PBEsol run on Mn₂GaC (manganese gallium carbide) (P6₃/mmc, no. 194), in the unit cell of Mo₂GaC finished: electronic DOS in a window of about ±0.2 eV centered on the Fermi energy = 0.557 states/eV per atom, spin polarisation in the vicinity of the Fermi level = -40.16 %, maximum site-projected spin moment = 2.264 μ_B [experiment: Mn2GaC (P63/mmc): ordered moment = 1.51 μB (film, 150 nm, for Mn, 300 K, neutron diffraction)]
HSE06 run on K₂ZrRuO₆ (potassium zirconium ruthenium oxide) (Amm2, no. 38) finished: electronic DOS in a window of about ±0.2 eV centered on the Fermi energy = 0.179 states/eV per atom
PBEsol run on Cs₂AuCdI (cesium gold cadmium iodide) (P4/nmm, no. 129), under 6 GPa (remark: doubtful) finished: electronic DOS in a window of about ±0.2 eV centered on the Fermi energy = 0.175 states/eV per atom
LDA run on HfTaW₂C₄ (hafnium tantalum tungsten carbide) (Cmmm, no. 65), in the unit cell of HfTaNb₂C₄ finished: electronic DOS in a window of about ±0.2 eV centered on the Fermi energy = 0.381 states/eV per atom
rSCAN run on intermetallic SrLa (P-6m2, no. 187) finished: electronic DOS in a window of about ±0.2 eV centered on the Fermi energy = 1.650 states/eV per atom, Fermi velocity averaged over the Fermi surface = 2.295 10⁵ m/s
PBEsol run on HfRu₂As₂ (hafnium ruthenium arsenide) (I4/mmm, no. 139), in the unit cell of HfRu₂P₂ finished: electronic DOS in a window of about ±0.2 eV centered on the Fermi energy = 0.336 states/eV per atom
PBEsol run on Ir7Cd (Fm-3m), on the lattice of Ir7In (remark: doubtful) finished: electronic DOS in a window of about ±0.2 eV centered on the Fermi energy = 0.802 states/eV per atom
PBEsol run on intermetallic La₄AlGa₃ (Cm, no. 8), +2% biaxial (001) strain at constant perpendicular cell length finished: electronic DOS in a window of about ±0.2 eV centered on the Fermi energy = 1.067 states/eV per atom, energy difference ΔE with respect to the unstrained lattice = 7.306 meV per atom, mean in-plane normal stress in the tension-positive convention = 2.033 GPa
HISS run on NbTaCS₂ (C2/m, no. 12), in the unit cell of TaNbCSe₂ finished: electronic DOS in a window of about ±0.2 eV centered on the Fermi energy = 0.231 states/eV per atom
HISS+SOC run on intermetallic Ba₂SrCd₂ (P-3m1, no. 164), in the unit cell of Ba₂SrIn₂ finished: electronic DOS in a window of about ±0.2 eV centered on the Fermi energy = 0.947 states/eV per atom
PBEsol run on Cu2ZnSnSeSTe2 (Cm) finished: electronic DOS in a window of about ±0.2 eV centered on the Fermi energy = 0.117 states/eV per atom
PBEsol run on CuAl2-type NiZr₂, +2.25% strain along [110], no Poisson relaxation finished: electronic DOS in a window of about ±0.2 eV centered on the Fermi energy = 1.074 states/eV per atom, energy difference ΔE with respect to the unstrained lattice = 4.524 meV per atom, σ (uniaxial, tension positive) = 3.510 GPa
HSE06 run on ScNiSi (P-62m), on the lattice of ScNiAl finished: electronic DOS in a window of about ±0.2 eV centered on the Fermi energy = 0.274 states/eV per atom
PBEsol+D3(BJ)+SOC run on Ga₄NP₃ (Pmm2, no. 25) finished: electronic DOS in a window of about ±0.2 eV centered on the Fermi energy = 0.015 states/eV per atom
LDA run on CuSbS (Pmn2₁, no. 31) finished: electronic DOS in a window of about ±0.2 eV centered on the Fermi energy = 0.335 states/eV per atom
r2SCAN run on Au2Cu2SnSb (I4mm), +1% biaxial strain in the (001) plane finished: electronic DOS in a window of about ±0.2 eV centered on the Fermi energy = 0.281 states/eV per atom, mean in-plane normal stress in the tension-positive convention = 0.904 GPa
PBEsol run on intermetallic Ag₅Zn (P-6m2, no. 187) finished: electronic DOS in a window of about ±0.2 eV centered on the Fermi energy = 0.291 states/eV per atom, Drude plasma energy ħω_p averaged over directions = 8.501 eV, in-plane Drude plasma frequency = 8.459 eV, ħω_p,c = 8.584 eV, ρ0λ averaged over transport directions = 9.069 10⁻¹⁶ Ω m², basal-plane ρλ = 8.863 10⁻¹⁶ Ω m²
OFR2 run on PtNiSi₄ (platinum nickel silicide) (R-3m, no. 166) finished: electronic DOS in a window of about ±0.2 eV centered on the Fermi energy = 0.314 states/eV per atom
PBEsol run on intermetallic ZrIr₂Pd (P4/mmm, no. 123), in the unit cell of ZrIr₂Ni finished: electronic DOS in a window of about ±0.2 eV centered on the Fermi energy = 0.569 states/eV per atom, Fermi velocity averaged over the Fermi surface = 5.463 10⁵ m/s, Drude plasma energy ħω_p averaged over directions = 5.960 eV, in-plane Drude plasma frequency = 6.239 eV, ħω_p,c = 5.359 eV, ρ0λ averaged over transport directions = 8.854 10⁻¹⁶ Ω m²
PBEsol run on LaAl₂Si₂ (lanthanum aluminum silicide) (P-3m1, no. 164) finished: electronic DOS in a window of about ±0.2 eV centered on the Fermi energy = 0.387 states/eV per atom, Drude plasma energy ħω_p averaged over directions = 4.357 eV, in-plane Drude plasma frequency = 5.096 eV, ħω_p,c = 2.239 eV, ρ0λ averaged over transport directions = 17.09 10⁻¹⁶ Ω m², basal-plane ρλ = 12.79 10⁻¹⁶ Ω m²
HSE06 run on intermetallic Ti₃Pt₄ (I4/mmm, no. 139), +0.8% uniaxial strain parallel to [100] finished: electronic DOS in a window of about ±0.2 eV centered on the Fermi energy = 0.491 states/eV per atom, energy difference ΔE with respect to the unstrained lattice = 0.369 meV per atom, σ (uniaxial, tension positive) = 0.938 GPa
r2SCAN+D3(BJ)-ATM run on intermetallic TaAu₅ (C2/m, no. 12) finished: electronic DOS in a window of about ±0.2 eV centered on the Fermi energy = 0.414 states/eV per atom
LDA (VWN) run on ScTiMn4 (F-43m) (remark: doubtful) finished: electronic DOS in a window of about ±0.2 eV centered on the Fermi energy = 1.392 states/eV per atom, spin polarisation in the vicinity of the Fermi level = 51.23 %, maximum site-projected spin moment = 1.154 μ_B
r2SCAN+D3(BJ) run on NiSe₂ (nickel diselenide) (P-3m1, no. 164), +2.4% isotropic strain within the (0001) plane finished: electronic DOS in a window of about ±0.2 eV centered on the Fermi energy = 0.454 states/eV per atom, Fermi velocity averaged over the Fermi surface = 4.909 10⁵ m/s, energy difference ΔE with respect to the unstrained lattice = 12.19 meV per atom, mean in-plane normal stress in the tension-positive convention = 4.378 GPa
LDA run on V₃RuN (vanadium ruthenium nitride) (Pm-3m, no. 221) finished: electronic DOS in a window of about ±0.2 eV centered on the Fermi energy = 0.805 states/eV per atom
LDA run on intermetallic HfZrSn (P4/nmm, no. 129) finished: electronic DOS in a window of about ±0.2 eV centered on the Fermi energy = 0.760 states/eV per atom
PBEsol run on IrO₂ (iridium dioxide) (P4₂/mnm, no. 136), +2% uniaxial strain parallel to [100] finished: electronic DOS in a window of about ±0.2 eV centered on the Fermi energy = 0.479 states/eV per atom, energy difference ΔE with respect to the unstrained lattice = 1.307 meV per atom, σ (uniaxial, tension positive) = 2.051 GPa
PBEsol run on intermetallic NiAuAl₂ (R3m, no. 160) finished: electronic DOS in a window of about ±0.2 eV centered on the Fermi energy = 0.496 states/eV per atom, Fermi velocity averaged over the Fermi surface = 5.177 10⁵ m/s, G_Hill = 38.92 GPa, polycrystalline Young's modulus (Hill) = 106.0 GPa, C11 = 154.4 GPa, C12 = 108.3 GPa
PBEsol run on Li2AuCuTe2 (P-6m2) finished: electronic DOS in a window of about ±0.2 eV centered on the Fermi energy = 0.027 states/eV per atom, G_Hill = 7.85 GPa, polycrystalline Young's modulus (Hill) = 22.22 GPa, C11 = 109.7 GPa, C12 = 95.03 GPa, C13 = 17.60 GPa
LDA run on intermetallic LuIr₂Al₃ (P6/mmm, no. 191) finished: electronic DOS in a window of about ±0.2 eV centered on the Fermi energy = 0.557 states/eV per atom
AM05 run on La3RuZn2 (P4/mmm), -2.4% biaxial strain in the (001) plane, other dimensions held finished: electronic DOS in a window of about ±0.2 eV centered on the Fermi energy = 1.047 states/eV per atom
r2SCAN run on Mo₃TiC₂Sn₂ (P3m1, no. 156) finished: electronic DOS in a window of about ±0.2 eV centered on the Fermi energy = 0.505 states/eV per atom